AlTaO4 [C2/c], (010) surface, 5.0 Å film
functional: PBE
valence band maximum below the vacuum level: 6.80 eV

rhombohedral GeSe [R3m], sheet, 2 layers
functional: HSE06@PBE
remark: doubtful
valence band maximum below the vacuum level: 5.81 eV
measured: GeSe (orthorhombic (GeS-type, Pnma)): ionisation energy 5.47 eV (photoemission)

AlCr3O4Cl4 [Amm2, #38], 2D slab, 1 layer
functional: LDA
remark: doubtful
valence band maximum below the vacuum level: 5.75 eV

matlockite-type BaFI [P4/nmm], (100) surface, 11.5 Å film
functional: PBE
valence band maximum below the vacuum level: 4.95 eV

alpha-tin monoxide [P4/nmm, #129], 2D slab, 1 layer
functional: LDA
valence band maximum below the vacuum level: 5.66 eV
measured: SnO (P4/nmm): ionisation energy 4.65 eV (film, p-type, measured in air, photoelectron spectroscopy in air)

HgK4P2 [R-3m, #166], (11-20) surface, 5.6 Å film
functional: PBE
valence band maximum below the vacuum level: 2.10 eV

beta-GaS [P63/mmc], sheet, 1 layer
functional: optB88-vdW
valence band maximum below the vacuum level: 6.38 eV
measured: GaS (P63/mmc): ionisation energy 6.5 eV (ultraviolet photoemission in ultrahigh vacuum)

Pb2SSe [Pmn21], (100) surface, 6.4 Å film
functional: PBEsol
valence band maximum below the vacuum level: 4.49 eV

Ge2SSe [Pmc21], sheet, 2 layers
functional: LDA
valence band maximum below the vacuum level: 4.66 eV
measured: Ge2SSe (alloy, Pnma): ionisation energy 5.6 eV (XPS)

InCsI2 [P-3m1, #164], (10-10) surface, 17.9 Å film
functional: r2SCAN
valence band maximum below the vacuum level: 5.36 eV

ordered AlSe0.5S0.5, neutral Se vacancy (V_Se) in a sheet, 36-atom cell
functional: revPBE+D3(BJ)
remark: doubtful
valence band maximum below the vacuum level: 5.67 eV

In2O3 [C2/m], (001) surface, 13.2 Å film
functional: vdW-DF2
valence band maximum below the vacuum level: 6.77 eV
measured: In2O3 (Ia-3): ionisation energy 8.15 eV

chalcopyrite copper gallium diselenide [I-42d, #122], (110) surface, 7.9 Å film
functional: PBEsol
valence band maximum below the vacuum level: 5.18 eV

ordered In0.5Al0.5N [R3m, #160], (11-20) surface, 5.0 Å film
functional: PBEsol+D3
valence band maximum below the vacuum level: 4.87 eV

CdHgSSe [P3m1], (11-20) surface, 8.4 Å film
functional: SCAN
valence band maximum below the vacuum level: 5.90 eV

brookite titanium dioxide [Pbca, #61], (010) surface, 13.9 Å film
functional: HSE06
valence band maximum below the vacuum level: 8.79 eV
measured: TiO2 (phase not stated): ionisation energy 7.3 eV